First-principles data

CoAu₅ (Cmmm) by hybrid DFT (HSE06) (remark: not the ground state) -> magnetic moment per atom 0.34 μB per atom
K2AlInO4 (P2/m) by SevenNet-0 (machine-learned potential) -> Voigt–Reuss–Hill shear modulus 50.79 GPa, E_VRH 130.6 GPa, Voigt-Reuss-Hill Poisson ratio ν_VRH 0.285, longitudinal sound speed in the polycrystalline material 6.181 km s⁻¹, vt (polycrystal) 3.388 km s⁻¹, θD from the mean sound velocity 474.4 K
Li₃AgBr₃I (Cm) by r2SCAN+SOC -> average electron effective mass 0.38 m_0
Rb₂HgTe (Fm-3m) by DFT (LDA) -> orientationally averaged effective hole mass (harmonic average) 0.529 m_0
Hf₃ZrMo₆Cr₂ (R3m) by DFT (r2SCAN) -> length of lattice vector a 5.305 Å, c-axis lattice parameter 25.38 Å, mass density 10.52 g cm⁻³, average nearest-neighbour interatomic distance 2.753 Å
WNbO4 (Imm2) by SOGGA -> density of states within about 0.2 eV of the Fermi energy 0.364 states/eV per atom
Cs₂K₂GaI₅ (C2) by AM05 (remark: doubtful: it includes the strain energy of another functional's geometry) -> mixing enthalpy with respect to I4 K₄GaI₅ and I4 Cs₄GaI₅ 10.79 meV/atom
vanadium diselenide (VSe₂) (R-3m), lattice fixed to that of TaSe₂ by HSE06+D3(BJ) -> density of states within about 0.2 eV of the Fermi energy 0.174 states/eV per atom, spin polarization ratio near the Fermi energy 77.19 %, maximum local spin moment 1.300 μB
Mg₄RhAg (P4/mmm) by r2SCAN+SOC -> density of states within about 0.2 eV of the Fermi energy 0.268 states/eV per atom
TaNbMo₈ (Cmmm) by r2SCAN+SOC -> V/N 16.1 Å³/atom
NiCu₅Sn₂ (Amm2) by DFT (r2SCAN) -> formation energy per atom 0.00 eV per atom
SrPd2Ge2 (I4/mmm) by AM05 -> V/N 19.6 Å³/atom
Na₃InP₂ (Ibam) by DFT-PBEsol -> vt (polycrystal) 1.769 km s⁻¹, θD from the mean sound velocity 202.9 K
LaCoO3 (R-3c) by DFT-PBEsol -> V/N 10.8 Å³/atom; vs experiment: LaCoO3 (Pm-3m): volume 11.15 Å³/atom (diffraction)
CaSnP2O8 (C2/m) by DFT-PBEsol -> θD from the mean sound velocity 508.2 K
copper tantalum selenide (Cu₃TaSe₄) (P-43m) by DFT-PBEsol -> V/N 21.2 Å³/atom